C18H10Cl2 (P-1), at 2 GPa | rVV10 | atomic volume: 9.3 Å³/atom; vs measured: C18H10Cl2 (P-1) at ambient pressure: volume 10.80 Å³/atom (293 K, diffraction)
Ga7AlAs2Sb6 (R3m, no. 160) | r²SCAN | atomic volume: 27.4 Å³/atom
Al3Se2 (R-3m) | MACE-MPA-0 (machine-learned potential) | atomic volume: 19.9 Å³/atom
BaGe3O4 (P-62c), +1.6% biaxial strain in the (10-10) plane | PET-OMat-S (machine-learned potential) | atomic volume: 18.0 Å³/atom
FeCo3Ni (P2_1/m, no. 11) | PBEsol | atomic volume: 10.6 Å³/atom
SmCoGe (P4/nmm, no. 129) | PET-OMat-S (machine-learned potential) | atomic volume: 19.3 Å³/atom
AuGa (P2_1/m, no. 11) | PBEsol | atomic volume: 17.2 Å³/atom; vs measured: AuGa (Pnma): volume 17.14 Å³/atom (diffraction)
Ru3GaGe2 (P6/mmm, no. 191), P6/mmm atomic arrangement with 30% mixed pairs | PET-OMAD-S (machine-learned potential) | atomic volume: 16.4 Å³/atom